Simulation summary

## Mg2Li3NiIn2 (P-4m2)
SevenNet-l3i5 (machine-learned potential) results
volume: 17.5 Å³ per atom

## Cu3Au-type MnPt3
PBE results
volume: 15.2 Å³ per atom
expt.: volume 14.80 Å³/atom (diffraction)

## AgCu (P4/nmm)
EAM (force field) results
volume: 14.8 Å³ per atom

## As2Sb2Se3Te3 (Cm)
PBE+D3(BJ) results
volume: 26.6 Å³ per atom

## wurtzite beryllium monoxide
PBE results
volume: 7.0 Å³ per atom
expt.: volume 6.90 Å³/atom (diffraction)

## Ge4SnSiN8 (Pm)
PBE results
volume: 12.9 Å³ per atom

## RbNaH2 (P4/mmm)
PBEsol results
volume: 20.9 Å³ per atom

## NbW2 (I4/mmm)
PET-OMat-S (machine-learned potential) results
volume: 16.8 Å³ per atom

## CuPt-ordered InGaSb2
PBEsol results
volume: 31.6 Å³ per atom

## HfTiNbN3 (Imm2)
PBEsol results
volume: 10.5 Å³ per atom

## W (Im-3m)
LDA results
volume: 15.4 Å³ per atom
expt.: volume 15.85 Å³/atom (diffraction)

## face-centered cubic platinum
PBE results
volume: 15.7 Å³ per atom
expt.: volume 15.08 Å³/atom (diffraction)

## zirconium(IV) silicate (P321)
rigid-ion Morse (force field) results
volume: 21.3 Å³ per atom
expt.: ZrSiO4 (I41/amd): volume 10.94 Å³/atom (diffraction)

## TiTaSi4 (F222)
PBE results
volume: 14.5 Å³ per atom

## Li2PdIn (F-43m)
LDA results
volume: 15.3 Å³ per atom

## AlBP2 (P-6m2)
rVV10 results
volume: 21.8 Å³ per atom